Simulation summary

| formula | symmetry | system | theory | remark | result | lab value |
|---|---|---|---|---|---|---|
| AsBGaSb | P3m1, #156 | - | DFT-PBEsol | - | bulk modulus 75 GPa | - |
| SnSi5 | P3m1 | - | GFN1-xTB (tight binding) | - | bulk modulus 76 GPa | - |
| Au$_5$SrZn | I-4m2, #119 | - | PET-OMat-S (machine-learned potential) | without LO-TO splitting | highest zone-center phonon frequency 170 cm⁻¹ | - |
| Al$_2$O$_5$Sr$_2$ | C2/m, #12 | - | r2SCAN+D3(BJ)-ATM | - | theoretical smallest direct gap 4.825 eV | - |
| NbMoSi4 | C2/m | at 3 GPa | DFT-HSE06 | - | volume 13.7 Å³ per atom | - |
| CdPb$_3$S$_2$Se$_2$ | R3m, #160 | - | revM11 | - | theoretical smallest direct gap 5.848 eV | - |
| ScInN2 | P2/m | - | MGGAC | - | theoretical smallest direct gap 2.318 eV | - |
| Cu$_7$Si | Fm-3m, #225 | +0.5% uniaxial strain along [110] | GFN1-xTB (tight binding) | - | energy relative to the unstrained cell 0.059 meV/atom; uniaxial stress, positive in tension 0.296 GPa | - |
| AlBCu$_2$S$_4$ | I-4, #82 | - | SevenNet-0 (machine-learned potential) | without LO-TO splitting | highest zone-center phonon frequency 550 cm⁻¹ | - |
| BGa$_2$In$_2$Sb$_5$ | I-4m2, #119 | - | DFT-PBEsol | - | elastic Debye temperature 229.1 K | - |
| CGe$_4$Si$_5$ | R3m, #160 | - | DFT-r2SCAN | - | density of states within about 0.2 eV of the Fermi level 0.050 states/eV per atom | - |
| scheelite-type barium tungstate | - | at 6 GPa | DFT-PBEsol | without LO-TO splitting | highest zone-center phonon frequency 936 cm⁻¹ | BaWO4 (scheelite, tetragonal, I41/a) at ambient pressure: highest zone-centre phonon 924 cm⁻¹ (powder, Raman) |
| orthorhombic copper germanium selenide | Imm2, #44 | +0.5% biaxial strain in the (001) plane | PET-MAD-S 1.6 (machine-learned potential) | without LO-TO splitting | highest zone-center phonon frequency 260 cm⁻¹ | - |
| AlBN$_2$ | Pmc2$_1$, #26 | - | DFT-PBEsol | - | shear modulus (Hill average) 168.1 GPa; Young's modulus (Hill average) 416.7 GPa; Poisson's ratio (Hill average) 0.240; Vickers hardness (empirical estimate) 25.38 GPa; longitudinal speed of sound in a polycrystal 12.03 km/s | - |
| NbW$_2$TiC$_4$ | Cmm2 | - | DFT-PBEsol | - | formation energy -0.18 eV per atom | - |
| HfInTi$_2$ | P4/mmm, #123 | - | DFT-PBEsol | - | volume 18.6 Å³ per atom | - |
| C$_3$Nb$_4$Ta$_2$ | P-3m1, #164 | - | PET-OMAD-S (machine-learned potential) | - | formation energy -0.58 eV per atom | - |
| BaCd$_2$O$_5$Sr$_2$ | C2/m, #12 | - | DFT-HSE06 | - | theoretical band gap 3.19 eV | - |
| AgGa | P-6m2, #187 | - | DFT-PBEsol | - | bulk modulus 95 GPa | - |
| MgNb$_2$Ni$_3$ | P4/mmm, #123 | - | DFT-HSE06 | - | volume 13.8 Å³ per atom | - |
| Lu2Ni2Ga | Immm | - | SevenNet-l3i5 (machine-learned potential) | - | formation energy -0.63 eV per atom | - |
| Cd$_5$HgS$_6$ | P3m1, #156 | - | PET-MAD-S 1.6 (machine-learned potential) | - | volume 25.5 Å³ per atom | - |
| La$_3$P$_2$Te | Immm, #71 | - | AM05 | - | volume 28.7 Å³ per atom | - |
| ordered Ga$_{0.5}$Al$_{0.5}$N | Pmc2$_1$, #26 | -2% biaxial strain in the (001) plane | WC | - | theoretical smallest direct gap 3.147 eV | - |
| B$_4$TaW$_3$ | Pmm2, #25 | - | DFT-PBEsol | - | density of states within about 0.2 eV of the Fermi level 0.346 states/eV per atom | - |
| InPdTiZr | P4mm, #99 | - | HSEsol | - | theoretical band gap 0.00 eV | - |
| CsScSe$_2$ | P-3m1, #164 | - | PET-OMAD-S (machine-learned potential) | without LO-TO splitting | highest zone-center phonon frequency 272 cm⁻¹ | - |
| MoCu6Zn | P4/mmm | - | DFT-r2SCAN | - | volume 12.3 Å³ per atom | - |
| Al$_4$Cu$_2$Ir | Cmmm, #65 | - | DFT (LDA) | - | formation energy -0.49 eV per atom | - |
| rhodium(III) bromide | C2/m, #12 | at 2 GPa | rVV10 | without LO-TO splitting | highest zone-center phonon frequency 243 cm⁻¹ | - |
| Sc2B | P-3m1 | - | HISS | - | theoretical band gap 0.00 eV | - |
| AlCo$_2$Ge$_2$ | P-3m1, #164 | - | DFT-PBEsol | - | density of states within about 0.2 eV of the Fermi level 0.367 states/eV per atom; shear modulus (Hill average) 73.33 GPa; Young's modulus (Hill average) 190.3 GPa; elastic constant C11 240.2 GPa; elastic constant C12 92.02 GPa; elastic constant C13 102.3 GPa | - |